First-principles data

At the SevenNet-l3i5 (machine-learned potential) level, Er2SbO2 in #139 shows an elastic constant C44 of 13.89 GPa, a Poisson's ratio (Hill average) of 0.344, a longitudinal speed of sound in a polycrystal of 3.592 km/s, a transverse speed of sound in a polycrystal of 1.753 km/s and an elastic Debye temperature of 218.3 K.
At the HSE06 hybrid DFT level, Hf2Mo in #123 shows a volume of 19.8 Å³/atom.
Measurements on Ga3AlN4 (alloy, P63mc) find a band gap of 3.95 eV (film, 106 nm, 300 K, spectroscopic ellipsometry). According to HSE06 hybrid DFT, Ga3AlN4 in R3m (-0.8% uniaxial strain along [11-20]) has a calculated band gap of 3.44 eV.
At the PET-OMat-S (machine-learned potential) level, Cd4Zn3Te7 in #160 shows a lowest optical phonon at the zone centre (negative if imaginary) of 18.03 cm⁻¹, a mean lattice thermal conductivity at 300 K of 3.377 W/(m K), a lattice thermal conductivity across the c axis at 300 K of 3.482 W/(m K), a lattice thermal conductivity along the c axis at 300 K of 3.165 W/(m K) and a mean lattice thermal conductivity at 300 K with a single isotope of each element of 3.425 W/(m K).